First-principles data

rhombohedral PbCdF4 (R-3m, No. 166) by PET-MAD-S 1.6 (machine-learned potential) -> elastic stiffness constant C44 34.74 GPa, Poisson's ratio from the Hill-averaged bulk and shear moduli 0.380
wurtzite CdS (P63mc) by GGA-PBEsol -> cell volume per atom 24.7 Å³/atom [experimental value: volume 25.12 Å³/atom (diffraction)]
rhombohedral ordered MgS0.8Se0.2(11-20) (R3m, No. 160), t_film = 8.1 Å by PET-OMAD-S+D3(BJ) (machine-learned potential) -> surface formation energy 0.79 J m-2
rock-salt NaBr (Fm-3m), (001) surface, 11.8 Å film by r2SCAN meta-GGA -> ionization potential (IP) 6.70 eV
WP (I41md), (100) surface, 6.4 Å film by GGA-PBEsol -> electronic density of states near the Fermi level (within about 0.2 eV) 0.670 states/eV per atom
C14 ZrAl2, neutral aluminum monovacancy (V_Al) (site 1 of 2), supercell of 36 atoms, under aluminum-rich conditions by r2SCAN meta-GGA (remark: doubtful: the reference from which the result counts may be unsound) -> ΔE_f 2.32 eV
monoclinic RbLi2CaSe4 (Cm, No. 8), neutral rubidium monovacancy (V_Rb), 32-atom supercell, referenced to the pure elements by PET-OMAD-S (machine-learned potential) -> ΔE_f 2.98 eV
rhombohedral ordered Sc0.5Al0.5N(11-20) (R3m, No. 160), t_film = 11.5 Å by rSCAN -> theoretical minimum direct energy gap 2.280 eV